Computed values

When ScLaO3 (#15) is calculated with DFT-PBEsol, the formation energy is -3.6 eV per atom.

We ran BEEF-vdW on Rb2SeBr4I2 (#12) and found that its formation energy is -1.0 eV per atom.

We ran r2SCAN+rVV10 on B2 CoAl (Pm-3m) (+3% shear strain between [001] and [110]) and found that its computed band gap is 0.0 eV. In the lab, unstrained CoAl (Pm-3m) shows a band gap of 0 eV (metallic, no gap).

We ran r2SCAN+rVV10 on arsenic monoselenide (AsSe) (#12) (same cell size and shape as AuSe) and found that its density of states within about 0.4 eV of the Fermi level is 0.491 states/eV per atom and its highest zone-centre vibration of the computed cell is 146.6 cm⁻¹.

When MgAgAl4 (#12) (biaxial ε∥ = +0.8%, (001) plane) is calculated with DFT-PBEsol, the lowest optical phonon at the zone centre (negative if imaginary) is 81.09 cm⁻¹.

We ran DFT-r2SCAN on ScBiS2 (#1) and found that its volume is 26 Å³ per atom.

We ran DFT-PBEsol on Hg2Mg2Se3Te (#115) (biaxial ε∥ = -0.8%, (100) plane) and found that its lowest optical phonon at the zone centre (negative if imaginary) is 15.64 cm⁻¹.

We ran DFT-r2SCAN on Cs2MgSiTe4 (#121) and found that its lowest optical phonon at the zone centre (negative if imaginary) is 38.87 cm⁻¹, its mean electronic relative permittivity is 5.013, its long-wavelength refractive index (mean over directions) is 2.239 and its birefringence (extraordinary less ordinary index) is 0.166.

We ran PET-OMat-S (machine-learned potential) on LiVTe2 (#194) (same cell size and shape as LiNbTe2) and found that its lowest optical phonon at the zone centre (negative if imaginary) is 29.59 cm⁻¹.

We ran DFT-HSE06 on stannite Cu2ZnSiTe4 (#121) (biaxial ε∥ = +2.4%, (100) plane) and found that its computed band gap is 1.0 eV. In experiments on unstrained Cu2ZnSiTe4 (tetragonal, I-42m), the band gap is 1.47 eV.

We ran SCAN+rVV10 on CrAu5 (#65) (same cell size and shape as WAu5) and found that its density of states within about 0.2 eV of the Fermi level is 0.331 states/eV per atom, its spin polarisation near the Fermi level is 4.95 % and its largest spin moment on one atom is 3.871 μB.

We ran DFT-PBEsol on silica (SiO2) (#33) and found that its volume is 15 Å³ per atom. As measured, SiO2 (P3221) has a volume of 12.57 Å³/atom (diffraction).